compound  space group  case  method  average volume per atom [Å^3/atom]  measured
Na2PbCdCl6  #146  -  GGA-PBEsol  26.2  -
Ti5Ru3  P4/mmm  -  r²SCAN  14.9  -
KSnSb  #156  -  TM  35.5  KSnSb (P63mc): volume 35.89 Å³/atom (diffraction)
GaN  #160  at 2.5 GPa  GGA-PBEsol  11.2  GaN (P63mc) at ambient pressure: volume 11.52 Å³/atom (diffraction)